Computed values

Compound & Symmetry & Case & Method & Remark & Result & measured \\
\hline
Li2O & Fm-3m & +2% biaxial strain in the (111) plane & PBE+D3(BJ) & - & computed direct gap E$_{g}$,dir 5.447 eV & - \\
C$_{2}$NbSi & #156 & - & PBE & - & electronic density of states near the Fermi level (within about 0.4 eV) 0.324 states/eV per atom & - \\
Cl$_{6}$CsGe$_{2}$Tl & #123 & - & PBEsol & - & m$_{h}$* (harmonic average over directions) 0.053 m_0 & - \\
Al$_{2}$LuO$_{6}$Y & #225 & - & PBEsol & - & lattice parameter a 7.315 Å; crystallographic density D$_{x}$ 7.021 g/cm^3; average nearest-neighbor distance ⟨d$_{NN}$⟩ 1.980 Å & - \\
MgPt2In3 & R3m & - & PET-OMat-S (machine-learned potential) & - & second-order elastic constant C$_{44}$ 19.16 GPa; Poisson's ratio (Voigt–Reuss–Hill average) 0.390; v$_{L}$ (polycrystal) 3.420 km/s; aggregate shear-wave velocity V$_{S}$ 1.453 km/s; Debye temperature (elastic) 174.1 K & - \\
cubic Laves phase Ru$_{2}$Th & - & - & r²SCAN & without LO-TO splitting & highest Γ-point phonon frequency 241 cm^-1 & - \\
BaSb$_{2}$ & #191 & - & LDA & - & volume 34.0 Å3/atom & BaSb2 (P21/m): volume = 35.13 Å³/atom (diffraction) \\
Co$_{2}$NiRh & #65 & - & PBEsol & - & crystallographic density D$_{x}$ 10.23 g/cm^3; average nearest-neighbor distance ⟨d$_{NN}$⟩ 2.516 Å; lattice parameter a 5.031 Å; lattice constant b 7.117 Å; lattice parameter c 2.533 Å; ⟨d$_{NN}$⟩ (Rh site, 12-fold coordination) 2.522 Å & - \\
PtCuAl2 & P2/m & - & MACE-MPA-0 (machine-learned potential) & - & formation enthalpy -0.49 eV per atom & - \\
MoSe$_{4}$W & - & sheet & LDA (VWN) & - & computed electronic band gap 1.47 eV & - \\
purple plague (AuAl2) & Fm-3m & -1.6% uniaxial strain along [001] & EAM (force field) & - & volume 19.9 Å3/atom & unstrained AuAl2 (Fm-3m): volume = 18.00 Å³/atom (diffraction) \\
Cu$_{2}$H$_{2}$OS & #6 & -1.6% axial strain in the [010] direction & PET-OMat-S+D3(BJ) (machine-learned potential) & doubtful: it relaxed to a cell whose proportions differ from the given one's by over 8% & volume 10.7 Å3/atom & - \\